## MoO6Sc2 [P21/c]
r²SCAN results
volume: 11.2 Å³ per atom

## Ba2CrRuO6 [Fm-3m]
r²SCAN results
volume: 12.6 Å³ per atom

## AgAlTi2O6 [P31m]
r²SCAN results
volume: 10.7 Å³ per atom

## O6RhRu2 [C2/m]
r²SCAN results
volume: 10.4 Å³ per atom

## Ni2O5ZnZr [Pmma]
r2SCAN+U results
volume: 11.1 Å³ per atom

## AlCrFeScTe6 [P21/m]
r2SCAN+rVV10 results
volume: 27.2 Å³ per atom

## Hg2OS [P1]
r2SCAN+rVV10 results
volume: 20.5 Å³ per atom

## MoO4Sn2 [P21/c]
HSE06+D3 results
volume: 14.9 Å³ per atom

## HgTe [Pnnm]
r2SCAN+rVV10 results
volume: 33.1 Å³ per atom
observed: HgTe (F-43m): volume = 33.70 Å³/atom (diffraction)

## LaO2Zn [P-1]
r²SCAN results
volume: 18.0 Å³ per atom

## NbO5V [I-4]
r²SCAN results
volume: 14.3 Å³ per atom

## Ba2Si(BF4)2F6 [C2/m]
r²SCAN results
volume: 12.9 Å³ per atom

## Si2ON2 [Cmc21]
r²SCAN results
volume: 11.9 Å³ per atom
observed: volume = 11.70 Å³/atom (diffraction)

## CaMg2Se3 [I4/mmm]
r2SCAN+rVV10 results
volume: 22.3 Å³ per atom

## Li3NbO3 [Pmn21]
r²SCAN results
volume: 9.2 Å³ per atom

## In [R-3m]
r²SCAN results
volume: 27.1 Å³ per atom
observed: In (I4/mmm): volume = 25.49 Å³/atom (diffraction)

## CaNNbO2 [Pmc21]
r²SCAN results
volume: 12.4 Å³ per atom

## Bi4ScSi [P4/nmm]
r2SCAN+rVV10 results
volume: 28.9 Å³ per atom

## BaMnS5Sc2 [Amm2]
r²SCAN results
volume: 22.6 Å³ per atom

## InN5Zr3 [C2/m]
r²SCAN results
volume: 13.5 Å³ per atom

## Bi2O4V [P-1]
r2SCAN+U+rVV10 results
volume: 16.2 Å³ per atom

## Bi2Pd2Sn [Cmc21]
r2SCAN+rVV10 results
volume: 22.6 Å³ per atom

## Ga2HfS6Zn [P1]
r2SCAN+rVV10 results
volume: 20.9 Å³ per atom

## O7SiTa2 [C2]
r2SCAN+rVV10 results
volume: 12.1 Å³ per atom